When bulk CsCl (Pm-3m) is measured, the band gap is 8.3 eV.
Task: estimate the PW91 result for the (001) surface of rock-salt CsCl (Fm-3m) (14.2 Å film).
Answer: theoretical band gap 4.7 eV

When bulk YN (Fm-3m) is measured, the band gap is 1.5 eV.
Task: estimate the HSE06@PBE result for the rock-salt YN (001) surface (9.8 Å slab).
Answer: theoretical band gap 1.4 eV

Task: estimate the PBEsol result for the Nb3Mo4 (110) surface (C2/m, no. 12) (9.2 Å slab).
Answer: theoretical band gap 0.0 eV

Task: estimate the PBEsol result for the CuZnSn (110) surface (Fmmm, no. 69) (9.1 Å slab).
Answer: theoretical band gap 0.0 eV